Simulation summary

[r²SCANh] ZrSi26C27 (#216): theoretical band gap with SOC = 2.34 eV, ρ_calc = 3.36 g/cm^3, E_compound − E_competing phases = 68 meV atom⁻¹
[r2SCAN meta-GGA] AgNi2Pr2 (#65): ρ_calc = 7.88 g/cm^3, E_compound − E_competing phases = -6 meV atom⁻¹, D(E_F) = 0.81 per eV per atom
[r2SCAN meta-GGA] BiPt2Sc5 (#140): modulus of rigidity (G) = 17 GPa, E = 46 GPa
[r2SCAN meta-GGA] Ni5Mn3 (#65): maximum local magnetic moment = 3.59 Bohr magnetons, saturation magnetisation μ_0M_s = 0.75 T, absolute spin polarisation at the Fermi level = 52 %, magnetic energy difference ΔE = E_other − E_FM (lowest-energy other order) = -23 meV per magnetic atom
[r²SCAN+U+rVV10] MgSeO4 (Cmcm): average volume per atom = 12 Å³/atom
[r2SCAN meta-GGA] Bi2NiHf4 (#140): heat of formation = -0.3 eV atom⁻¹
[r²SCAN+rVV10] TiCr3Te8 (#164): magnetization M = 0.6 μ_B/atom
[r²SCAN+rVV10] ZrPbTl2Se4 (#15), point defect V_Pb^0: change in net magnetic moment per vacancy = 0.00 Bohr magnetons
[r2SCAN meta-GGA] ordered Mg0.5Cd0.5Ag(110) surface (#225): work function Φ = 4.3 eV
[r²SCAN+rVV10] InZnAgTe3 (#20), no spin: heat of formation = -0.4 eV atom⁻¹
[r2SCAN meta-GGA] MnBiCa2O6 (#14): bulk modulus = 152 GPa
[r2SCAN meta-GGA] HgCu2SiTe3Se(010) surface (#8) (remark: on (010), next to Cu): dissociative adsorption barrier of gas-phase H2 (r2SCAN) = 0.67 eV, energy of the H2 dissociation transition state with the r2SCAN functional = 0.67 eV
[r²SCAN+rVV10] ScBiTe3 (#160): modulus of rigidity (G) = 20 GPa, E = 50 GPa
[r2SCAN meta-GGA] TaGe (Pnma), (210) surface: work function Φ = 4.4 eV
[r²SCAN+rVV10] ordered ZnTe0.5Se0.5 (#122), point defect V_Zn^0, Zn-rich: ΔE_f = 2.9 eV
[the study of adsorption in HSE06 (starting from r²SCAN's structures)] Be3Mo2B2(001) surface (#12): CO adsorption energy (HSE06) = -2.232 eV
[r2SCAN meta-GGA] TaHf2C3 (#62), point defect C_i: C binding energy (one added atom) = -4.17 eV, change in cell volume induced by one extra carbon atom = 12.1 Å3, change in total magnetic moment of the cell on adding one C atom = 0.00 Bohr magnetons
[r²SCAN+rVV10] scheelite SrWO4 (I41/a): ρ_calc = 6.45 g/cm^3, E_compound − E_competing phases = -106 meV atom⁻¹, cohesive energy = 6.55 eV atom⁻¹ [experiment: density = 6.354 g/cm³ (scheelite)]
[r²SCAN+rVV10] Ga2SrTe4 (#66): ρ_calc = 5.33 g/cm^3, E_compound − E_competing phases = -20 meV atom⁻¹, cohesive energy = 3.45 eV atom⁻¹
[HSE06 hybrid DFT] ScCuS2 (#156): theoretical direct band gap = 2.68 eV [experiment: smallest direct gap = 2.3 eV (optical absorption)]
[r²SCAN, against HSE06's band edges] BiYO3 (#161), point defect Sc_i: donor ionization energy ΔE_D from the conduction band edge = 1.43 eV, E_A − E_V = 2.87 eV, depth of the defect's deepest level from the nearer band edge = 1.52 eV
[r2SCAN meta-GGA] CaMn2O4 (Pbcm): maximum local magnetic moment = 3.18 Bohr magnetons, saturation magnetisation μ_0M_s = 0.00 T, magnetic energy difference ΔE = E_other − E_FM (lowest-energy other order) = -61 meV per magnetic atom [experiment: ordered moment = 3.6 μB (orthorhombic, for Mn, 4.2 K)]
[a learned potential, on slabs that it relaxed and DFT didn't] HgLi2SiSe4 (#121), face: (0 0 1): weighted surface energy ⟨γ⟩ from the Wulff construction (slabs optimised with an ML potential, not with DFT) = 0.50 J m⁻², percentage area of the dominant form in the equilibrium habit, from slabs optimised with a machine-learned interatomic potential and not DFT = 58 %, equilibrium crystal shape (ECS) flatness (slabs relaxed by ML potential, not DFT) = 1, equilibrium morphology elongation (slabs optimised with an ML potential, not with DFT) = 1, Wulff particle sphericity Ψ (surface slabs relaxed by a machine-learning force field, not DFT) = 0.94, {001} contribution to the surface area of the equilibrium crystal shape (ECS), from slabs optimized with an ML potential rather than DFT = 14.5 %
[r2SCAN meta-GGA] Cs16OF15 (R-3m), (10-11) surface (remark: perhaps lowered by a distortion): γ_surf = 0.2 J m⁻²